| compound | symmetry | system | observed | theory | remark | result |
|---|---|---|---|---|---|---|
| SiGe | Amm2, no. 38 | same cell size and shape as SiSn | Si0.5Ge0.5 (diamond-type random alloy, Fd-3m): highest zone-centre phonon = 490 cm⁻¹ (film, 300 K, Raman scattering) | DFT-PBEsol | without LO-TO splitting | top zone-centre optical mode 346 cm^-1 |
| MgHfGa2 | P4/mmm, no. 123 | - | - | hybrid DFT (HSE06) | - | DOS within ~0.2 eV of E_F 0.289 states/eV per atom; avg. Fermi velocity v_F 7.904 10⁵ m/s |
| MgBeSn2P2As2 | P1, no. 1 | +1% biaxial strain parallel to (001) | - | DFT (r2SCAN) | without LO-TO splitting | top zone-centre optical mode 508 cm^-1 |
| KC2O2 | C2/m, no. 12 | - | - | DFT-PBEsol | - | mean K-site bond distance (CN = 6) 2.747 Å |
| Na3ClBr2 | P-3m1, no. 164 | - | - | MACE-MPA-0 (machine-learned potential) | - | cell volume per atom 26 Å^3/atom |
| GaAl3AsSb3 | R3m | +3% uniaxial strain along [1-100] | - | PBEsol0 | - | calculated lowest direct bandgap 1.241 eV |
| NaK2AgO2 | I4/mmm, no. 139 | - | - | DFT-PBEsol | - | formation energy per atom -0.9 eV/atom |
| PtSi | Cmcm | - | PtSi (phase not stated): band gap = 0 eV (metallic, no gap) | LAK | - | calculated E_gap 0.0 eV |